Relaxed structures from a DFT study of interstitial Co in InAs (F-43m)

They can include metastable forms and reference structures, such as a clean host or a free molecule. Learned potentials proposed many of the starting structures, and made any amorphous part.

A periodic cell (As27CoIn27, charge +2, atomic moments summing to 2.6 μB), relaxed in r2SCAN+rVV10 with forces of up to 0.18 eV/Å left:
55
Lattice="9.1235 0 -9.1235 0 9.1235 -9.1235 9.1235 9.1235 0" pbc="T T T"
In 15.201 15.204 -18.232
As 10.648 10.637 -16.726
As 13.702 13.65 -16.738
As 16.725 16.726 -16.747
In 9.122 6.114 -15.216
In 6.12 9.098 -15.202
In 9.133 12.141 -15.207
In 12.192 15.069 -15.157
As 10.644 7.608 -13.701
As 7.586 10.647 -13.696
As 13.683 10.635 -13.691
As 10.621 13.64 -13.65
As 16.718 13.701 -13.723
As 13.65 16.728 -13.713
In 6.099 6.094 -12.159
In 9.114 9.122 -12.201
In 15.212 9.162 -12.164
In 12.177 12.139 -12.161
In 6.085 12.161 -12.165
In 9.131 15.2 -12.152
In 9.107 3.159 -12.133
In 3.046 9.095 -12.101
As 13.717 7.591 -10.663
As 4.563 10.647 -10.654
As 10.601 10.651 -10.669
As 16.749 10.662 -10.653
As 7.578 13.697 -10.656
As 13.656 13.706 -10.665
As 10.703 4.593 -10.625
As 7.609 7.627 -10.647
As 10.62 16.721 -10.63
In 12.159 9.133 -9.252
In 6.156 3.175 -9.181
In 9.124 0.018 -9.114
In 3.041 6.11 -9.124
In 9.144 6.127 -9.136
In 6.061 9.118 -9.131
In 3.045 12.142 -9.115
In 9.1 12.181 -9.147
As 7.654 4.603 -7.569
As 4.557 7.605 -7.606
As 13.708 10.645 -7.627
As 7.582 10.654 -7.641
As 10.606 13.711 -7.645
As 10.748 7.631 -7.489
Co 11.991 9.512 -6.356
In 3.028 3.192 -6.105
In 6.08 6.109 -6.092
In 3.042 9.126 -6.087
In 8.998 9.142 -6.074
In 6.082 12.147 -6.075
As 4.589 4.575 -4.556
As 10.667 10.612 -4.574
As 7.59 7.584 -4.529
In 3.053 6.111 -3.07

A periodic cell (As27CoIn27, charge +2, net moment 3 μB), relaxed in HSE06:
55
Lattice="9.1235 0 -9.1235 0 9.1235 -9.1235 9.1235 9.1235 0" pbc="T T T"
As 10.677 10.662 -16.704
As 13.697 13.672 -16.742
As 16.716 16.704 -16.714
In 9.123 6.091 -15.179
In 12.152 9.107 -15.177
In 15.193 12.167 -15.201
As 10.637 7.598 -13.669
As 13.695 10.623 -13.695
As 16.73 13.666 -13.699
As 13.652 16.7 -13.664
As 7.608 10.664 -13.639
As 10.685 13.726 -13.629
In 9.124 3.064 -12.152
In 6.19 6.087 -12.16
In 12.154 6.088 -12.153
In 9.128 9.11 -12.157
In 12.154 12.043 -12.155
In 15.182 9.111 -12.147
Co 12.171 15.304 -12.134
As 16.704 10.659 -10.664
As 13.629 13.714 -10.676
As 10.649 16.702 -10.65
As 10.638 4.568 -10.643
As 7.604 7.627 -10.614
As 13.669 7.599 -10.639
As 10.612 10.624 -10.614
As 4.578 10.664 -10.614
As 7.577 13.672 -10.612
In 9.063 0.084 -9.051
In 6.103 3.037 -9.071
In 12.158 3.066 -9.135
In 9.13 6.086 -9.136
In 15.186 6.096 -9.128
In 6.082 9.138 -9.101
In 12.158 9.111 -9.129
In 9.111 12.168 -9.111
In 3.023 6.089 -8.986
As 7.596 4.611 -7.589
As 4.575 7.626 -7.575
As 10.607 7.628 -7.614
As 7.59 10.659 -7.594
As 13.636 10.656 -7.598
As 10.609 13.667 -7.57
In 12.158 6.091 -6.202
In 6.131 0.083 -6.12
In 9.094 3.043 -6.099
In 3.028 3.062 -6.051
In 9.099 9.137 -6.086
In 6.054 6.085 -6.049
As 7.576 7.628 -4.573
As 10.604 10.661 -4.575
As 4.543 4.567 -4.544
In 3.031 0.133 -3.032
In 6.061 3.068 -3.03
In 8.996 6.09 -3.029

A periodic cell (As27CoIn27, charge +1, net moment 2 μB), relaxed in HSE06:
55
Lattice="9.1235 0 -9.1235 0 9.1235 -9.1235 9.1235 9.1235 0" pbc="T T T"
As 10.672 10.63 -16.741
As 13.701 13.671 -16.749
As 16.75 16.701 -16.75
In 15.195 12.166 -15.196
As 10.65 7.585 -13.691
As 7.616 10.642 -13.681
As 13.698 10.604 -13.699
As 10.635 13.667 -13.667
As 16.746 13.669 -13.702
As 13.694 16.765 -13.695
Co 12.59 14.744 -12.581
In 6.188 6.097 -12.172
In 9.129 9.098 -12.182
In 12.148 12.007 -12.144
As 10.654 4.554 -10.655
As 13.692 7.587 -10.651
As 16.742 10.629 -10.671
As 10.659 16.732 -10.656
As 7.615 7.618 -10.619
As 10.607 10.596 -10.607
As 4.58 10.651 -10.648
As 7.612 13.676 -10.649
As 13.669 13.66 -10.628
In 6.142 3.001 -9.111
In 3.031 6.094 -9.1
In 9.142 6.069 -9.139
In 6.076 9.136 -9.112
In 12.186 9.101 -9.127
In 9.113 12.168 -9.11
As 7.614 4.573 -7.608
As 4.573 7.596 -7.605
As 10.62 7.62 -7.617
As 7.594 10.649 -7.593
As 13.685 10.64 -7.613
As 10.649 13.674 -7.608
In 12.176 6.102 -6.189
In 6.145 0.017 -6.138
In 3.053 3.048 -6.085
In 9.12 3.003 -6.133
In 0.017 6.072 -6.09
In 6.082 6.08 -6.078
In 3.043 9.098 -6.087
In 9.115 9.137 -6.074
As 4.568 4.557 -4.566
As 7.607 7.597 -4.572
As 10.649 10.652 -4.578
In 3.044 0.044 -3.041
In 0.017 3.04 -3.049
In 6.089 3.049 -3.048
In 3.05 6.074 -3.047
In 9.104 6.097 -3.028
In 6.089 9.1 -3.042
In 0.01 0.005 -0.006
In 3.05 3.041 -0.018
In 6.092 6.074 -0.017

A periodic cell (As27CoIn27, net moment 1 μB), relaxed in HSE06 with forces of up to 0.27 eV/Å left:
55
Lattice="9.1235 0 -9.1235 0 9.1235 -9.1235 9.1235 9.1235 0" pbc="T T T"
As 10.666 10.651 -16.725
As 13.707 13.676 -16.747
As 16.738 16.729 -16.737
In 15.204 12.162 -15.203
As 10.645 7.59 -13.692
As 13.719 10.574 -13.716
As 7.621 10.658 -13.692
As 16.748 13.673 -13.706
As 13.681 16.753 -13.682
As 10.636 13.706 -13.637
Co 12.658 14.561 -12.642
In 6.123 6.061 -12.185
In 9.118 9.109 -12.18
In 12.19 12.012 -12.183
As 7.596 7.596 -10.654
As 4.572 10.643 -10.652
As 16.73 10.649 -10.665
As 10.65 4.556 -10.649
As 13.693 7.591 -10.644
As 10.633 10.608 -10.635
As 7.606 13.681 -10.642
As 13.641 13.693 -10.623
As 10.636 16.741 -10.635
In 9.123 0.031 -9.117
In 6.111 3.053 -9.142
In 3.025 6.099 -9.105
In 9.133 6.089 -9.133
In 6.085 9.124 -9.128
In 12.183 9.112 -9.117
In 3.057 12.165 -9.136
In 9.129 12.165 -9.127
In 6.098 15.204 -9.128
As 7.615 4.573 -7.609
As 4.571 7.598 -7.61
As 10.652 7.599 -7.6
As 7.606 10.643 -7.609
As 13.695 10.659 -7.619
As 10.642 13.681 -7.604
In 6.106 0.013 -6.102
In 3.046 3.044 -6.089
In 9.151 3.058 -6.096
In 6.084 6.083 -6.083
In 12.186 6.069 -6.124
In 3.042 9.097 -6.096
In 9.129 9.126 -6.087
In 9.129 15.202 -6.095
As 4.564 4.558 -4.564
As 7.611 7.6 -4.574
As 10.652 10.642 -4.573
In 0.016 3.041 -3.055
In 3.034 0.01 -3.033
In 6.09 3.045 -3.044
In 3.046 6.08 -3.043
In 9.106 6.103 -3.025
In 6.1 9.095 -3.04

A periodic cell (As27CoIn27, charge +3, net moment 4 μB), relaxed in HSE06:
55
Lattice="9.1235 0 -9.1235 0 9.1235 -9.1235 9.1235 9.1235 0" pbc="T T T"
As 13.704 13.655 -16.754
As 10.671 10.649 -16.719
As 16.727 16.707 -16.727
In 12.155 9.117 -15.192
As 10.643 7.582 -13.685
As 7.612 10.648 -13.658
As 13.704 10.611 -13.704
As 16.752 13.654 -13.708
As 13.667 16.689 -13.664
As 10.691 13.72 -13.639
In 6.208 6.084 -12.177
In 12.163 6.084 -12.165
In 9.138 9.118 -12.171
In 15.196 9.118 -12.156
In 12.171 12.051 -12.162
Co 12.173 15.237 -12.155
As 10.645 4.549 -10.652
As 16.72 10.647 -10.669
As 13.648 13.716 -10.685
As 10.662 16.687 -10.665
As 7.621 7.612 -10.628
As 13.682 7.583 -10.648
As 4.577 10.641 -10.627
As 10.63 10.612 -10.627
As 7.577 13.653 -10.626
In 9.08 0.061 -9.075
In 6.115 3.024 -9.089
In 9.141 6.083 -9.141
In 15.201 6.09 -9.13
In 6.091 9.136 -9.115
In 12.176 9.117 -9.134
In 9.125 12.169 -9.123
In 3.033 6.085 -9.001
As 7.603 4.589 -7.601
As 4.578 7.613 -7.584
As 10.628 7.61 -7.623
As 7.604 10.641 -7.603
As 13.66 10.645 -7.607
As 10.625 13.654 -7.58
In 12.181 6.09 -6.203
In 6.131 0.059 -6.125
In 3.038 3.048 -6.068
In 9.102 3.036 -6.104
In 0.006 6.088 -6.08
In 6.062 6.082 -6.064
In 9.118 9.134 -6.089
In 6.084 12.169 -6.085
As 4.553 4.549 -4.558
As 7.582 7.611 -4.58
As 10.624 10.645 -4.582
In 3.038 0.098 -3.043
In 0.013 3.049 -3.046
In 6.064 3.049 -3.039
In 9.001 6.089 -3.028
In 3.043 3.051 -0.018

A periodic cell (As27CoIn27, charge -1, net moment 2 μB), relaxed in HSE06:
55
Lattice="9.1235 0 -9.1235 0 9.1235 -9.1235 9.1235 9.1235 0" pbc="T T T"
As 13.768 13.651 -16.89
As 16.78 16.691 -16.78
As 10.695 10.627 -16.749
In 6.156 9.121 -15.273
In 9.191 12.169 -15.23
In 14.429 12.876 -14.449
As 16.889 13.608 -13.804
As 10.654 7.564 -13.713
As 13.667 10.472 -13.66
As 7.651 10.636 -13.715
As 13.727 16.755 -13.733
As 10.708 13.661 -13.63
Co 12.925 14.411 -12.924
In 6.288 6.04 -12.284
In 3.086 9.114 -12.198
In 9.114 9.059 -12.187
In 6.105 12.142 -12.179
In 9.148 15.188 -12.188
In 12.115 11.875 -12.102
As 10.661 4.53 -10.671
As 13.707 7.566 -10.662
As 4.61 10.594 -10.664
As 16.753 10.622 -10.696
As 7.67 13.638 -10.684
As 13.633 13.646 -10.694
As 10.679 16.714 -10.672
As 7.584 7.596 -10.629
As 10.541 10.539 -10.549
In 9.148 6.067 -9.164
In 3.084 12.135 -9.185
In 15.241 12.163 -9.184
In 6.155 15.177 -9.221
In 12.187 9.068 -9.12
In 12.199 15.187 -9.143
In 6.198 9.21 -9.039
In 9.026 12.075 -9.018
As 4.607 7.586 -7.653
As 10.693 13.636 -7.669
As 7.633 4.543 -7.629
As 10.605 7.611 -7.609
As 13.72 10.631 -7.65
As 7.408 10.843 -7.399
In 12.26 6.084 -6.29
In 9.043 9.213 -6.187
In 9.218 15.169 -6.159
In 6.104 6.078 -6.102
In 3.062 9.049 -6.119
In 12.189 12.14 -6.103
As 4.591 4.536 -4.588
As 7.659 7.58 -4.604
As 10.68 10.586 -4.608
In 3.062 6.052 -3.066
In 6.126 9.042 -3.062
In 9.19 12.123 -3.093
In 0.036 0.006 -0.031

A periodic cell (As27CoIn27, charge +3, net moment 2 μB), relaxed in HSE06:
55
Lattice="9.1235 0 -9.1235 0 9.1235 -9.1235 9.1235 9.1235 0" pbc="T T T"
As 10.668 10.671 -16.692
As 13.705 13.665 -16.73
As 16.716 16.733 -16.717
In 9.112 6.1 -15.194
In 12.144 9.108 -15.185
In 15.196 12.153 -15.2
As 10.632 7.586 -13.675
As 13.693 10.603 -13.695
As 16.728 13.661 -13.706
As 13.663 16.712 -13.664
As 7.613 10.67 -13.642
As 10.689 13.717 -13.619
In 9.123 3.071 -12.155
In 6.19 6.089 -12.17
In 12.154 6.09 -12.154
In 9.121 9.11 -12.164
In 12.155 12.032 -12.156
In 15.189 9.113 -12.144
Co 12.172 15.329 -12.136
As 16.697 10.667 -10.661
As 13.623 13.707 -10.686
As 10.636 4.562 -10.637
As 7.608 7.612 -10.619
As 13.674 7.589 -10.636
As 10.614 10.604 -10.617
As 4.575 10.663 -10.608
As 7.578 13.664 -10.606
As 10.643 16.71 -10.646
In 9.064 0.114 -9.054
In 6.1 3.06 -9.083
In 12.158 3.073 -9.124
In 9.13 6.092 -9.128
In 15.195 6.104 -9.116
In 6.074 9.127 -9.108
In 12.165 9.112 -9.123
In 9.109 12.152 -9.114
In 3.013 6.087 -8.996
As 7.596 4.599 -7.587
As 4.563 7.611 -7.576
As 10.621 7.614 -7.609
As 7.591 10.625 -7.594
As 13.643 10.668 -7.612
As 10.601 13.661 -7.581
In 12.171 6.092 -6.187
In 6.128 0.114 -6.124
In 3.026 3.07 -6.061
In 9.096 3.064 -6.088
In 6.054 6.091 -6.054
In 9.109 9.128 -6.076
As 7.575 7.613 -4.566
As 10.607 10.662 -4.575
As 4.545 4.561 -4.548
In 3.03 0.143 -3.031
In 6.06 3.071 -3.028
In 8.998 6.091 -3.016

A periodic cell (As27CoIn27, charge +2, net moment 3 μB), relaxed in DD-RSH-CAM with forces of up to 0.14 eV/Å left:
55
Lattice="9.1235 0 -9.1235 0 9.1235 -9.1235 9.1235 9.1235 0" pbc="T T T"
As 10.679 10.662 -16.706
As 13.7 13.67 -16.745
As 16.717 16.71 -16.715
In 9.121 6.095 -15.182
In 12.15 9.106 -15.177
In 15.193 12.168 -15.201
As 10.636 7.596 -13.67
As 13.697 10.621 -13.697
As 16.735 13.663 -13.702
As 13.669 16.717 -13.678
As 7.607 10.664 -13.638
As 10.668 13.714 -13.645
In 9.124 3.063 -12.151
In 6.2 6.087 -12.164
In 12.154 6.089 -12.153
In 9.128 9.11 -12.159
In 12.155 12.036 -12.154
In 15.182 9.111 -12.145
Co 12.168 15.294 -12.137
As 16.705 10.659 -10.664
As 13.646 13.704 -10.66
As 10.639 4.568 -10.644
As 7.606 7.63 -10.612
As 13.669 7.598 -10.639
As 10.61 10.623 -10.612
As 4.58 10.666 -10.613
As 7.573 13.669 -10.609
As 10.634 16.72 -10.635
In 6.111 3.027 -9.063
In 12.158 3.065 -9.136
In 9.131 6.086 -9.138
In 15.189 6.1 -9.125
In 6.083 9.139 -9.101
In 12.161 9.111 -9.129
In 9.111 12.169 -9.11
In 9.059 0.086 -9.047
In 3.02 6.089 -8.977
As 7.596 4.615 -7.59
As 4.577 7.628 -7.573
As 10.606 7.63 -7.616
As 7.59 10.661 -7.594
As 13.635 10.656 -7.597
As 10.606 13.665 -7.565
In 12.162 6.092 -6.209
In 6.136 0.084 -6.125
In 9.085 3.032 -6.109
In 3.029 3.061 -6.05
In 9.098 9.139 -6.087
In 6.052 6.084 -6.048
As 7.573 7.631 -4.575
As 10.601 10.664 -4.577
As 4.542 4.568 -4.543
In 3.03 0.138 -3.033
In 6.061 3.068 -3.031
In 8.986 6.091 -3.025

A periodic cell (As27CoIn27, charge +1, net moment 2 μB), relaxed in DD-RSH-CAM with forces of up to 0.15 eV/Å left:
55
Lattice="9.1235 0 -9.1235 0 9.1235 -9.1235 9.1235 9.1235 0" pbc="T T T"
As 13.714 13.648 -16.755
As 10.687 10.643 -16.722
As 16.735 16.707 -16.732
As 10.66 7.575 -13.698
As 7.637 10.639 -13.685
As 13.715 10.613 -13.714
As 16.746 13.646 -13.705
As 10.678 13.687 -13.667
As 13.714 16.73 -13.72
In 6.142 6.071 -12.199
In 9.136 9.085 -12.181
In 12.178 12.053 -12.17
In 6.096 12.155 -12.185
Co 12.184 15.155 -12.193
As 10.665 4.538 -10.666
As 7.615 7.582 -10.65
As 13.7 7.578 -10.662
As 4.593 10.628 -10.659
As 16.738 10.633 -10.675
As 13.673 13.666 -10.663
As 10.638 10.598 -10.644
As 7.605 13.656 -10.646
As 10.635 16.734 -10.629
In 9.151 6.063 -9.153
In 3.065 12.15 -9.156
In 9.106 0.043 -9.082
In 6.132 3.026 -9.122
In 3.039 6.076 -9.067
In 6.101 9.111 -9.137
In 12.184 9.091 -9.142
In 9.141 12.15 -9.137
In 6.093 15.194 -9.139
As 7.625 4.57 -7.614
As 4.59 7.596 -7.609
As 10.649 7.588 -7.625
As 7.624 10.623 -7.625
As 13.686 10.641 -7.639
As 10.641 13.657 -7.599
In 12.202 6.074 -6.162
In 6.128 0.047 -6.129
In 3.063 3.031 -6.095
In 9.133 3.031 -6.112
In 6.09 6.066 -6.088
In 3.057 9.092 -6.083
In 9.141 9.112 -6.101
In 6.109 12.138 -6.108
In 9.133 15.19 -6.083
As 4.577 4.544 -4.577
As 7.607 7.601 -4.592
As 10.659 10.628 -4.592
In 3.059 6.062 -3.057
In 6.09 9.099 -3.051
In 9.156 12.147 -3.061
In 3.05 0.026 -3.048
In 9.066 6.097 -3.029

A periodic cell (As27CoIn27, net moment 1 μB), relaxed in DD-RSH-CAM:
55
Lattice="9.1235 0 -9.1235 0 9.1235 -9.1235 9.1235 9.1235 0" pbc="T T T"
As 10.667 10.629 -16.753
As 16.764 16.721 -16.76
As 13.695 13.679 -16.744
In 15.187 12.177 -15.183
As 10.647 7.59 -13.696
As 13.685 10.611 -13.68
As 7.625 10.669 -13.692
As 16.741 13.682 -13.693
As 13.732 16.806 -13.741
As 10.635 13.642 -13.64
Co 12.683 14.672 -12.68
In 6.175 6.128 -12.175
In 9.109 9.099 -12.199
In 12.104 11.96 -12.088
In 9.104 15.193 -12.146
As 10.653 4.555 -10.657
As 4.566 10.646 -10.657
As 16.755 10.631 -10.666
As 10.686 16.702 -10.679
As 7.61 7.623 -10.612
As 13.698 7.59 -10.646
As 10.569 10.547 -10.565
As 13.647 13.647 -10.623
As 7.598 13.667 -10.635
In 9.158 18.232 -9.161
In 6.133 3.023 -9.14
In 9.138 6.066 -9.139
In 6.062 9.142 -9.112
In 12.206 9.099 -9.101
In 9.099 12.168 -9.091
In 6.098 15.205 -9.125
In 12.147 15.191 -9.098
As 7.61 4.573 -7.609
As 4.562 7.591 -7.609
As 10.608 7.622 -7.615
As 7.577 10.645 -7.575
As 13.696 10.671 -7.62
As 10.638 13.669 -7.59
In 6.161 0.051 -6.161
In 12.174 6.129 -6.184
In 3.049 3.046 -6.081
In 9.144 3.027 -6.13
In 6.084 6.089 -6.08
In 3.046 9.111 -6.089
In 9.116 9.14 -6.059
In 9.125 15.202 -6.093
As 4.566 4.566 -4.565
As 7.612 7.589 -4.561
As 10.656 10.649 -4.567
In 3.058 0.011 -3.064
In 9.135 12.164 -3.057
In 6.084 3.049 -3.046
In 3.047 6.086 -3.043
In 6.096 9.109 -3.041
In 3.054 3.044 -0.014

A periodic cell (As27CoIn27, charge +3, net moment 4 μB), relaxed in DD-RSH-CAM:
55
Lattice="9.1235 0 -9.1235 0 9.1235 -9.1235 9.1235 9.1235 0" pbc="T T T"
As 13.706 13.653 -16.756
As 10.672 10.648 -16.718
As 16.727 16.708 -16.728
In 9.129 6.09 -15.205
In 12.154 9.115 -15.191
As 10.643 7.582 -13.685
As 7.612 10.647 -13.657
As 13.706 10.609 -13.707
As 10.674 13.704 -13.655
As 16.754 13.652 -13.711
As 13.684 16.707 -13.681
In 6.214 6.085 -12.178
In 12.163 6.084 -12.164
In 9.138 9.116 -12.172
In 15.195 9.117 -12.154
In 12.172 12.042 -12.162
Co 12.173 15.234 -12.156
As 10.646 4.55 -10.653
As 16.719 10.646 -10.669
As 13.666 13.699 -10.668
As 7.623 7.615 -10.626
As 13.682 7.583 -10.648
As 4.58 10.642 -10.624
As 10.628 10.61 -10.625
As 7.575 13.651 -10.624
As 10.646 16.705 -10.647
In 9.076 0.066 -9.072
In 6.122 3.018 -9.082
In 9.142 6.082 -9.143
In 15.202 6.093 -9.13
In 6.092 9.136 -9.114
In 12.177 9.116 -9.134
In 9.124 12.169 -9.123
In 3.032 6.086 -8.995
As 7.603 4.594 -7.601
As 4.58 7.616 -7.583
As 10.626 7.613 -7.625
As 7.605 10.643 -7.603
As 13.66 10.644 -7.608
As 10.623 13.652 -7.578
In 12.182 6.091 -6.208
In 6.135 0.064 -6.129
In 3.04 3.048 -6.068
In 9.094 3.029 -6.112
In 6.061 6.081 -6.062
In 9.117 9.134 -6.09
In 6.084 12.169 -6.085
As 4.552 4.549 -4.557
As 7.58 7.614 -4.583
As 10.622 10.646 -4.584
In 3.038 0.105 -3.043
In 0.013 3.049 -3.044
In 6.063 3.048 -3.041
In 8.995 6.091 -3.026
In 3.041 3.051 -0.019

A periodic cell (As27CoIn27, charge -1, net moment 2 μB), relaxed in DD-RSH-CAM:
55
Lattice="9.1235 0 -9.1235 0 9.1235 -9.1235 9.1235 9.1235 0" pbc="T T T"
As 13.774 13.647 -16.903
As 16.784 16.693 -16.785
As 10.695 10.627 -16.749
In 9.181 12.163 -15.235
In 14.449 12.857 -14.472
As 16.903 13.598 -13.816
As 13.747 16.768 -13.753
As 10.653 7.567 -13.708
As 13.662 10.469 -13.655
As 7.65 10.638 -13.713
As 10.692 13.648 -13.647
Co 12.915 14.426 -12.913
In 6.3 6.03 -12.286
In 9.109 9.057 -12.184
In 6.101 12.142 -12.177
In 9.151 15.183 -12.194
In 12.219 18.229 -12.206
In 12.102 11.867 -12.089
As 10.658 4.534 -10.669
As 13.702 7.569 -10.661
As 4.607 10.589 -10.665
As 16.754 10.621 -10.696
As 7.672 13.639 -10.688
As 13.65 13.633 -10.675
As 10.686 16.708 -10.678
As 7.578 7.601 -10.624
As 10.524 10.534 -10.533
In 9.146 6.072 -9.165
In 3.08 12.132 -9.19
In 15.247 12.157 -9.173
In 12.184 9.068 -9.116
In 12.206 15.182 -9.144
In 6.198 9.22 -9.03
In 9.015 12.083 -9.006
As 4.606 7.588 -7.654
As 10.698 13.638 -7.67
As 7.633 4.547 -7.628
As 10.597 7.619 -7.606
As 13.718 10.633 -7.649
As 7.386 10.868 -7.375
In 12.257 6.08 -6.302
In 6.165 0.01 -6.157
In 9.034 9.224 -6.185
In 9.226 15.174 -6.162
In 6.103 6.081 -6.1
In 3.06 9.047 -6.118
In 12.187 12.139 -6.1
As 4.591 4.537 -4.588
As 7.66 7.581 -4.602
As 10.683 10.581 -4.604
In 3.062 6.052 -3.066
In 6.126 9.04 -3.059
In 9.195 12.119 -3.09
In 6.158 6.059 -0.105
In 0.042 0.005 -0.036

A periodic cell (As27CoIn27, charge +3, net moment 2 μB), relaxed in DD-RSH-CAM with forces of up to 0.15 eV/Å left:
55
Lattice="9.1235 0 -9.1235 0 9.1235 -9.1235 9.1235 9.1235 0" pbc="T T T"
As 10.668 10.672 -16.694
As 13.708 13.665 -16.733
As 16.716 16.743 -16.717
In 9.108 6.104 -15.198
In 12.142 9.11 -15.185
In 15.195 12.152 -15.2
As 10.631 7.585 -13.676
As 13.694 10.603 -13.695
As 16.729 13.66 -13.708
As 13.682 16.73 -13.682
As 7.612 10.67 -13.644
As 10.669 13.702 -13.64
In 9.122 3.07 -12.154
In 6.197 6.091 -12.171
In 12.153 6.091 -12.153
In 9.12 9.112 -12.166
In 12.155 12.031 -12.155
In 15.189 9.116 -12.141
Co 12.167 15.308 -12.141
As 16.699 10.668 -10.659
As 13.644 13.693 -10.665
As 10.637 4.562 -10.637
As 7.611 7.615 -10.617
As 13.675 7.589 -10.635
As 10.614 10.603 -10.617
As 4.577 10.663 -10.608
As 7.577 13.663 -10.603
As 10.625 16.728 -10.626
In 9.07 0.111 -9.057
In 6.104 3.053 -9.078
In 12.158 3.072 -9.125
In 9.131 6.091 -9.128
In 15.199 6.109 -9.113
In 6.074 9.127 -9.108
In 12.167 9.115 -9.123
In 9.11 12.151 -9.114
In 3.012 6.087 -8.989
As 7.596 4.598 -7.587
As 4.564 7.613 -7.574
As 10.62 7.617 -7.612
As 7.591 10.624 -7.594
As 13.644 10.669 -7.611
As 10.597 13.66 -7.579
In 12.173 6.094 -6.194
In 6.122 0.11 -6.121
In 3.025 3.069 -6.06
In 9.09 3.055 -6.095
In 6.054 6.09 -6.053
In 9.109 9.128 -6.076
As 7.573 7.616 -4.567
As 10.606 10.662 -4.575
As 4.544 4.561 -4.548
In 3.03 0.142 -3.03
In 6.06 3.071 -3.029
In 8.991 6.094 -3.014

A periodic cell (As27CoIn27, charge +1, net moment 2 μB), relaxed in HSE06 with forces of up to 0.10 eV/Å left:
55
Lattice="9.1235 0 -9.1235 0 9.1235 -9.1235 9.1235 9.1235 0" pbc="T T T"
As 10.684 10.694 -16.674
As 13.704 13.678 -16.738
As 16.732 16.741 -16.702
In 12.178 9.123 -15.18
In 9.161 12.227 -15.157
In 15.212 12.173 -15.201
As 10.652 7.6 -13.682
As 13.707 10.642 -13.682
As 16.76 13.661 -13.695
As 13.717 16.71 -13.706
As 7.644 10.686 -13.644
As 10.715 13.774 -13.601
In 6.18 6.091 -12.178
In 12.168 6.084 -12.16
In 9.151 9.121 -12.157
In 3.044 9.135 -12.141
In 15.207 9.131 -12.135
In 12.186 12.109 -12.143
Co 12.323 15.339 -12.005
As 10.649 4.56 -10.646
As 7.62 7.623 -10.631
As 13.685 7.6 -10.64
As 4.567 10.637 -10.639
As 10.646 10.64 -10.624
As 16.729 10.66 -10.632
As 7.581 13.679 -10.623
As 13.706 13.694 -10.649
As 10.586 16.741 -10.618
In 6.137 3.05 -9.05
In 3.031 6.122 -9.069
In 9.142 6.09 -9.134
In 15.212 6.11 -9.109
In 6.1 9.146 -9.115
In 12.183 9.124 -9.12
In 9.128 12.176 -9.121
In 9.114 0.093 -9.031
As 7.634 4.604 -7.569
As 4.577 7.63 -7.598
As 10.637 7.622 -7.613
As 7.613 10.658 -7.598
As 13.682 10.655 -7.594
As 10.649 13.68 -7.601
In 12.189 6.106 -6.154
In 6.141 0.085 -6.072
In 3.038 3.047 -6.068
In 0.016 6.084 -6.081
In 6.068 6.096 -6.068
In 9.126 9.135 -6.08
As 4.558 4.565 -4.561
As 7.582 7.632 -4.571
As 10.654 10.627 -4.56
In 0.024 3.03 -3.035
In 6.067 3.056 -3.032
In 9.032 6.116 -3.011
In 3.054 3.055 -0.01

A periodic cell (As27CoIn27, charge +1, net moment 2 μB), relaxed in DD-RSH-CAM with forces of up to 0.11 eV/Å left:
55
Lattice="9.1235 0 -9.1235 0 9.1235 -9.1235 9.1235 9.1235 0" pbc="T T T"
As 16.756 16.693 -16.754
As 10.695 10.618 -16.748
As 13.698 13.666 -16.742
As 10.657 7.585 -13.691
As 7.634 10.634 -13.69
As 13.702 10.629 -13.699
As 10.646 13.67 -13.68
As 16.737 13.666 -13.691
As 13.723 16.737 -13.73
In 6.127 6.083 -12.181
In 9.135 9.094 -12.173
In 12.166 12.077 -12.158
Co 12.217 15.108 -12.227
As 10.658 4.551 -10.659
As 13.692 7.585 -10.658
As 4.589 10.638 -10.655
As 16.762 10.607 -10.686
As 10.678 16.692 -10.67
As 7.609 7.595 -10.641
As 10.63 10.61 -10.634
As 7.6 13.661 -10.646
As 13.681 13.653 -10.635
In 6.156 2.989 -9.128
In 3.063 6.06 -9.056
In 9.143 6.071 -9.144
In 0.024 9.122 -9.125
In 6.098 9.125 -9.127
In 12.175 9.098 -9.139
In 9.131 12.159 -9.127
As 7.623 4.558 -7.617
As 4.592 7.601 -7.602
As 10.638 7.6 -7.617
As 7.61 10.644 -7.609
As 13.691 10.636 -7.637
As 10.642 13.662 -7.594
In 6.152 0.034 -6.153
In 3.065 3.033 -6.093
In 9.133 2.993 -6.141
In 0.012 6.069 -6.074
In 6.09 6.06 -6.088
In 12.183 6.086 -6.144
In 3.06 9.098 -6.076
In 9.13 9.127 -6.096
In 6.091 12.162 -6.089
As 4.573 4.547 -4.573
As 7.602 7.602 -4.591
As 10.657 10.638 -4.588
In 3.07 0.035 -3.068
In 0.028 3.037 -3.059
In 6.095 3.033 -3.062
In 3.055 6.067 -3.054
In 6.081 9.101 -3.054
In 9.06 6.077 -3.05
In 3.062 3.04 -0.028
In 6.082 6.071 -0.015
